First-principles data

crystal; symmetry; expt.; method; remark; result
Zn2GaO2N; Cmc21, no. 36; -; Boltzmann equation in the hybrid HSE06; -; "coherence fraction κ_C/κ_L at room temperature (HSE06, BTE) 1.00 %; κ_L,max/κ_L,min at room temperature (HSE06, BTE) 1.18; HSE06-BTE phonon thermal conductivity at room temperature, minimised over all directions 34.59 W/(m K); HSE06 mean relative line width of the phonon modes at room temperature from the Peierls-Boltzmann equation 1.10 %; directionally averaged HSE06 κ_L at room temperature 37.9 W/(m K)"
RuIn3; P42/mnm, no. 136; thermal conductivity = 2 W/(m K) (polycrystal, 290 K, steady state); Boltzmann equation in the hybrid HSE06; -; "coherence fraction κ_C/κ_L at room temperature (HSE06, BTE) 4.60 %; κ_L,max/κ_L,min at room temperature (HSE06, BTE) 1.20; HSE06-BTE phonon thermal conductivity at room temperature, minimised over all directions 3.79 W/(m K); HSE06 mean relative line width of the phonon modes at room temperature from the Peierls-Boltzmann equation 1.08 %; directionally averaged HSE06 κ_L at room temperature 4.28 W/(m K)"
YMoO3; Pnma, no. 62; -; Boltzmann equation in the hybrid HSE06; -; "coherence fraction κ_C/κ_L at room temperature (HSE06, BTE) 22.51 %; HSE06 mean relative line width of the phonon modes at room temperature from the Peierls-Boltzmann equation 4.35 %"
CuAl3Sb2Te2; P-4m2, no. 115; -; Boltzmann equation in the hybrid HSE06; -; "coherence fraction κ_C/κ_L at room temperature (HSE06, BTE) 0.34 %; κ_L,max/κ_L,min at room temperature (HSE06, BTE) 1.68; HSE06-BTE phonon thermal conductivity at room temperature, minimised over all directions 9.66 W/(m K); HSE06 mean relative line width of the phonon modes at room temperature from the Peierls-Boltzmann equation 0.63 %; direction-averaged lattice thermal conductivity κ_lat at room temperature from the HSE06 phonon BTE 14.02 W/(m K); average lattice thermal conductivity at room temperature for a grain size of 20 nm (HSE06) 3.01 W/(m K)"
monoclinic aluminium niobate; -; thermal conductivity = 2 W/(m K) (polycrystal, 90.6% dense, 298 K, laser flash with DSC heat capacity); Boltzmann equation in the hybrid HSE06; -; "coherence fraction κ_C/κ_L at room temperature (HSE06, BTE) 2.37 %; κ_L,max/κ_L,min at room temperature (HSE06, BTE) 1.45; HSE06-BTE phonon thermal conductivity at room temperature, minimised over all directions 15.03 W/(m K); HSE06 mean relative line width of the phonon modes at room temperature from the Peierls-Boltzmann equation 1.32 %; direction-averaged lattice thermal conductivity κ_lat at room temperature from the HSE06 phonon BTE 17.38 W/(m K); average lattice thermal conductivity at room temperature for a grain size of 20 nm (HSE06) 5.42 W/(m K)"
half-Heusler TiPtGe; F-43m; -; Boltzmann equation in the hybrid HSE06; -; "coherence fraction κ_C/κ_L at room temperature (HSE06, BTE) 0.83 %; κ_L,max/κ_L,min at room temperature (HSE06, BTE) 1.00; HSE06-BTE phonon thermal conductivity at room temperature, minimised over all directions 30.16 W/(m K); HSE06 mean relative line width of the phonon modes at room temperature from the Peierls-Boltzmann equation 0.36 %; directionally averaged HSE06 κ_L at room temperature 30.16 W/(m K)"
ZnIn2SnO6; R3, no. 146; -; Boltzmann equation in the hybrid HSE06; -; "coherence fraction κ_C/κ_L at room temperature (HSE06, BTE) 5.24 %; κ_L,max/κ_L,min at room temperature (HSE06, BTE) 1.09; smallest eigenvalue of the HSE06 κ_l tensor at room temperature 5.83 W/(m K); HSE06 mean relative line width of the phonon modes at room temperature from the Peierls-Boltzmann equation 2.22 %; direction-averaged lattice thermal conductivity κ_lat at room temperature from the HSE06 phonon BTE 6.20 W/(m K)"
CuGa2AsTe2; I-4m2, no. 119; -; Boltzmann equation in the hybrid HSE06; -; "coherence fraction κ_C/κ_L at room temperature (HSE06, BTE) 0.59 %; κ_L,max/κ_L,min at room temperature (HSE06, BTE) 1.82; smallest eigenvalue of the HSE06 κ_l tensor at room temperature 7.60 W/(m K); HSE06 mean relative line width of the phonon modes at room temperature from the Peierls-Boltzmann equation 0.76 %; direction-averaged lattice thermal conductivity κ_lat at room temperature from the HSE06 phonon BTE 11.77 W/(m K)"
Rb2InGe4As7; Cm, no. 8; -; Boltzmann equation in the hybrid HSE06; -; "coherence fraction κ_C/κ_L at room temperature (HSE06, BTE) 5.79 %; mean relative phonon linewidth at room temperature (HSE06) 1.7 %"
ferrous oxide (FeO); C2/c, no. 15; -; Boltzmann equation in the hybrid HSE06; -; "coherence fraction κ_C/κ_L at room temperature (HSE06, BTE) 4.43 %; HSE06 mean relative line width of the phonon modes at room temperature from the Peierls-Boltzmann equation 4.09 %"
CuSnF6; P-1, no. 2; -; Boltzmann equation in the hybrid HSE06; -; "coherence fraction κ_C/κ_L at room temperature (HSE06, BTE) 11.53 %; mean relative phonon linewidth at room temperature (HSE06) 4.0 %"
SrIn2P2; P63/mmc, no. 194; -; Boltzmann equation in the hybrid HSE06; -; "coherence fraction κ_C/κ_L at room temperature (HSE06, BTE) 1.34 %; κ_L,max/κ_L,min at room temperature (HSE06, BTE) 1.47; HSE06-BTE phonon thermal conductivity at room temperature, minimised over all directions 5.23 W/(m K); HSE06 mean relative line width of the phonon modes at room temperature from the Peierls-Boltzmann equation 1.34 %; direction-averaged lattice thermal conductivity κ_lat at room temperature from the HSE06 phonon BTE 6.88 W/(m K); average lattice thermal conductivity at room temperature for a grain size of 20 nm (HSE06) 2.21 W/(m K)"
AlMoO3; P21/m, no. 11; -; Boltzmann equation in the hybrid HSE06; -; "coherence fraction κ_C/κ_L at room temperature (HSE06, BTE) 1.09 %; mean relative phonon linewidth at room temperature (HSE06) 0.9 %"
alpha-AgGaO2; R-3m; -; Boltzmann equation in the hybrid HSE06; -; "coherence fraction κ_C/κ_L at room temperature (HSE06, BTE) 0.80 %; κ_L,max/κ_L,min at room temperature (HSE06, BTE) 1.50; HSE06-BTE phonon thermal conductivity at room temperature, minimised over all directions 18.93 W/(m K); HSE06 mean relative line width of the phonon modes at room temperature from the Peierls-Boltzmann equation 1.64 %; direction-averaged lattice thermal conductivity κ_lat at room temperature from the HSE06 phonon BTE 22.07 W/(m K); average lattice thermal conductivity at room temperature for a grain size of 20 nm (HSE06) 8.17 W/(m K)"
double perovskite La2MgGeO6; -; -; Boltzmann equation in the hybrid HSE06; -; "coherence fraction κ_C/κ_L at room temperature (HSE06, BTE) 16.46 %; κ_L,max/κ_L,min at room temperature (HSE06, BTE) 1.38; smallest eigenvalue of the HSE06 κ_l tensor at room temperature 2.16 W/(m K); HSE06 mean relative line width of the phonon modes at room temperature from the Peierls-Boltzmann equation 3.37 %; direction-averaged lattice thermal conductivity κ_lat at room temperature from the HSE06 phonon BTE 2.44 W/(m K)"
Ge5Te6; R-3m, no. 166; -; Boltzmann equation in the hybrid HSE06+D3; relaxed again to a volume 9% smaller than its try's; "coherence fraction κ_C/κ_L at room temperature (HSE06, BTE) 12.89 %; mean relative phonon linewidth at room temperature (HSE06) 1.8 %"
pseudowollastonite-type SrGeO3; C2/c; -; Boltzmann equation in the hybrid HSE06; -; "coherence fraction κ_C/κ_L at room temperature (HSE06, BTE) 24.42 %; ratio of the largest to the smallest principal lattice thermal conductivity at room temperature calculated with the HSE06 hybrid functional 1.45; smallest eigenvalue of the HSE06 κ_l tensor at room temperature 1.42 W/(m K); mean relative phonon linewidth at room temperature (HSE06) 5.0 %; direction-averaged lattice thermal conductivity κ_lat at room temperature from the HSE06 phonon BTE 1.65 W/(m K)"
scheelite-type hafnium germanate; -; -; Boltzmann equation in the hybrid HSE06; -; "coherence fraction κ_C/κ_L at room temperature (HSE06, BTE) 3.01 %; κ_L,max/κ_L,min at room temperature (HSE06, BTE) 1.43; HSE06-BTE phonon thermal conductivity at room temperature, minimised over all directions 9.59 W/(m K); mean relative phonon linewidth at room temperature (HSE06) 1.1 %; direction-averaged lattice thermal conductivity κ_lat at room temperature from the HSE06 phonon BTE 12.36 W/(m K)"
RbLiSe; P4/nmm, no. 129; -; Boltzmann equation in the hybrid HSE06; -; "coherence fraction κ_C/κ_L at room temperature (HSE06, BTE) 4.91 %; κ_L,max/κ_L,min at room temperature (HSE06, BTE) 1.92; HSE06-BTE phonon thermal conductivity at room temperature, minimised over all directions 1.11 W/(m K); HSE06 mean relative line width of the phonon modes at room temperature from the Peierls-Boltzmann equation 3.46 %; directionally averaged HSE06 κ_L at room temperature 1.79 W/(m K)"
Sc4Ga2O; I4/mmm; -; Boltzmann equation in the hybrid HSE06; -; "coherence fraction κ_C/κ_L at room temperature (HSE06, BTE) 3.04 %; mean relative phonon linewidth at room temperature (HSE06) 1.9 %"
lithium metahafnate (Li2HfO3); Cmmm, no. 65; -; Boltzmann equation in the hybrid HSE06; -; "coherence fraction κ_C/κ_L at room temperature (HSE06, BTE) 3.05 %; κ_L,max/κ_L,min at room temperature (HSE06, BTE) 3.33; HSE06-BTE phonon thermal conductivity at room temperature, minimised over all directions 5.35 W/(m K); HSE06 mean relative line width of the phonon modes at room temperature from the Peierls-Boltzmann equation 5.03 %; directionally averaged HSE06 κ_L at room temperature 12.75 W/(m K)"
CuIn2AsTe2; I-4m2, no. 119; -; Boltzmann equation in the hybrid HSE06; -; "coherence fraction κ_C/κ_L at room temperature (HSE06, BTE) 0.83 %; κ_L,max/κ_L,min at room temperature (HSE06, BTE) 1.53; HSE06-BTE phonon thermal conductivity at room temperature, minimised over all directions 5.93 W/(m K); HSE06 mean relative line width of the phonon modes at room temperature from the Peierls-Boltzmann equation 1.36 %; directionally averaged HSE06 κ_L at room temperature 8.04 W/(m K)"
Sr3Ga2N4; Pnna, no. 52; -; Boltzmann equation in the hybrid HSE06; -; "coherence fraction κ_C/κ_L at room temperature (HSE06, BTE) 18.02 %; ratio of the largest to the smallest principal lattice thermal conductivity at room temperature calculated with the HSE06 hybrid functional 1.5; smallest eigenvalue of the HSE06 κ_l tensor at room temperature 2.12 W/(m K); mean relative phonon linewidth at room temperature (HSE06) 2.4 %; direction-averaged lattice thermal conductivity κ_lat at room temperature from the HSE06 phonon BTE 2.63 W/(m K)"
huntite-type terbium gallium borate; -; -; Boltzmann equation in the hybrid HSE06; -; "coherence fraction κ_C/κ_L at room temperature (HSE06, BTE) 11.18 %; κ_L,max/κ_L,min at room temperature (HSE06, BTE) 1.41; HSE06-BTE phonon thermal conductivity at room temperature, minimised over all directions 4.13 W/(m K); HSE06 mean relative line width of the phonon modes at room temperature from the Peierls-Boltzmann equation 1.84 %; directionally averaged HSE06 κ_L at room temperature 4.7 W/(m K)"
Mg2PN3; Cmc21; -; Boltzmann equation in the hybrid HSE06; -; "coherence fraction κ_C/κ_L at room temperature (HSE06, BTE) 1.37 %; κ_L,max/κ_L,min at room temperature (HSE06, BTE) 1.40; HSE06-BTE phonon thermal conductivity at room temperature, minimised over all directions 23.51 W/(m K); HSE06 mean relative line width of the phonon modes at room temperature from the Peierls-Boltzmann equation 0.88 %; directionally averaged HSE06 κ_L at room temperature 28.7 W/(m K)"
Au3HfTe4; P-43m, no. 215; -; Boltzmann equation in the hybrid HSE06; -; "coherence fraction κ_C/κ_L at room temperature (HSE06, BTE) 3.24 %; HSE06 mean relative line width of the phonon modes at room temperature from the Peierls-Boltzmann equation 4.48 %"
α-trizinc divanadate; -; -; Boltzmann equation in the hybrid HSE06; -; "coherence fraction κ_C/κ_L at room temperature (HSE06, BTE) 24.62 %; ratio of the largest to the smallest principal lattice thermal conductivity at room temperature calculated with the HSE06 hybrid functional 1.36; smallest eigenvalue of the HSE06 κ_l tensor at room temperature 2.07 W/(m K); mean relative phonon linewidth at room temperature (HSE06) 5.2 %; direction-averaged lattice thermal conductivity κ_lat at room temperature from the HSE06 phonon BTE 2.41 W/(m K)"
lithiowodginite (LiTa3O8); -; -; Boltzmann equation in the hybrid HSE06; -; "coherence fraction κ_C/κ_L at room temperature (HSE06, BTE) 19.92 %; ratio of the largest to the smallest principal lattice thermal conductivity at room temperature calculated with the HSE06 hybrid functional 1.37; smallest eigenvalue of the HSE06 κ_l tensor at room temperature 2.45 W/(m K); mean relative phonon linewidth at room temperature (HSE06) 4.2 %; direction-averaged lattice thermal conductivity κ_lat at room temperature from the HSE06 phonon BTE 2.76 W/(m K)"
CuNbO3; C2/m, no. 12; -; Boltzmann equation in the hybrid HSE06; -; "coherence fraction κ_C/κ_L at room temperature (HSE06, BTE) 17.62 %; κ_L,max/κ_L,min at room temperature (HSE06, BTE) 2.52; HSE06-BTE phonon thermal conductivity at room temperature, minimised over all directions 1.70 W/(m K); HSE06 mean relative line width of the phonon modes at room temperature from the Peierls-Boltzmann equation 3.96 %; directionally averaged HSE06 κ_L at room temperature 2.7 W/(m K)"
cubic scandium(III) oxide; Ia-3, no. 206; thermal conductivity = 17 W/(m K) (polycrystal, 300 K); Boltzmann equation in the hybrid HSE06; -; "coherence fraction κ_C/κ_L at room temperature (HSE06, BTE) 8.69 %; κ_L,max/κ_L,min at room temperature (HSE06, BTE) 1.00; HSE06-BTE phonon thermal conductivity at room temperature, minimised over all directions 14.25 W/(m K); HSE06 mean relative line width of the phonon modes at room temperature from the Peierls-Boltzmann equation 1.21 %; directionally averaged HSE06 κ_L at room temperature 14.3 W/(m K)"
Be2GeSiN4; I-4, no. 82; -; Boltzmann equation in the hybrid HSE06; -; "coherence fraction κ_C/κ_L at room temperature (HSE06, BTE) 0.00 %; κ_L,max/κ_L,min at room temperature (HSE06, BTE) 1.22; HSE06-BTE phonon thermal conductivity at room temperature, minimised over all directions 92.21 W/(m K); HSE06 mean relative line width of the phonon modes at room temperature from the Peierls-Boltzmann equation 0.20 %; directionally averaged HSE06 κ_L at room temperature 98.9 W/(m K)"
CaY2Te4; P2/m; -; Boltzmann equation in the hybrid HSE06; -; "coherence fraction κ_C/κ_L at room temperature (HSE06, BTE) 3.11 %; κ_L,max/κ_L,min at room temperature (HSE06, BTE) 2.15; HSE06-BTE phonon thermal conductivity at room temperature, minimised over all directions 1.83 W/(m K); HSE06 mean relative line width of the phonon modes at room temperature from the Peierls-Boltzmann equation 1.38 %; directionally averaged HSE06 κ_L at room temperature 3.05 W/(m K)"